Calculated properties

GW (G₀W₀@LDA) gives cubic caesium germanium chloride (Pm-3m) (on the lattice of CsGeBr3) a calculated band gap of 2.63 eV. PBEsol predicts that monoclinic Pd2TeSe3 (P2_1) (-1.5% biaxial strain in the (010) plane) has a calculated band gap of 0.00 eV. PBE gives FeGe2 (Fmmm) (-2% biaxial strain in the (001) plane) a calculated band gap of 0.00 eV. Experiment gives unstrained FeGe2 (I4/mcm) a band gap of 0 eV (metallic, no gap). PBE+D4 gives AlBAs2 (R3m) (on the lattice of AlBP2) (remark: doubtful: the gap is so narrow that the bands may be crossed or inverted) a calculated band gap of 0.10 eV.